DFT-PBE predicts that Ga3AsSb2 (space group P3m1) (+3.6% uniaxial strain along [1-100]) has a calculated band gap of 0.00 eV.

HSE06@PBE predicts that SnGe2SeTe2 (space group P3m1) (biaxial ε∥ = -0.75%, (0001) plane) has a calculated band gap of 0.51 eV.

GW (G0W0@LDA) predicts that SnSSe (space group Cc) has a calculated band gap of 2.40 eV. When SnSSe (alloy, P-3m1) is measured, the band gap is 1.59 eV (nanostructure, diffuse reflectance).

GFN1-xTB (tight binding) predicts that SiGe (space group Pmma) (+0.5% biaxial strain in the (001) plane) has a calculated band gap of 0.00 eV. Measurements on Si0.5Ge0.5 (alloy, amorphous) find an optical gap of 1.43 eV (film, hydrogenated a-Si,Ge:H, about 50 at.% Ge, magnetron sputtered, Tauc plot).

mBJ gives Zn2ScAl3O8 (space group R-3m) a calculated band gap of 5.51 eV.

PBE+D3(BJ) gives GeSi5N8 (space group R-3m) a calculated band gap of 2.39 eV.

DFT-HSE06 predicts that a sheet of GeTaVS6 has a calculated band gap of 0.42 eV.

DFT-PBE gives Ba2TiSnO6 (space group P4/mmm) a calculated band gap of 1.90 eV.

vdW-DF-cx gives RuAgCuIn (space group Pmmm) a calculated band gap of 0.00 eV.

DFT (LDA) predicts that ordered W0.75Mo0.25S2 (space group P-6m2) ([1-100]–[0001] shear strain: +2.25%) has a calculated band gap of 0.75 eV. Measurements on W0.75Mo0.25S2 (alloy, P63/mmc) find an optical gap of 1.9 eV (1 layer, reflectance contrast at room temperature).

DFT-PBEsol predicts that Cd7SeSTe5 (space group Cm) has a calculated band gap of 0.36 eV.

DFT (LDA) gives Mn3Ag2Cu5 (space group P4/mmm) a calculated band gap of 0.00 eV.

DFT-HSE06 predicts that Sr2PbSnO6 (space group Fm-3m) has a calculated band gap of 1.37 eV.

SCAN predicts that ordered Ga0.5Al0.5N (space group P4/mmm) (biaxial ε∥ = +1.6%, (001) plane) has a calculated band gap of 1.50 eV.

rSCAN predicts that Sn5C7Si4 (space group P3m1) has a calculated band gap of 0.00 eV.

DFT-PBE gives SnSi4Ge11 (space group Pm) a calculated band gap of 0.00 eV.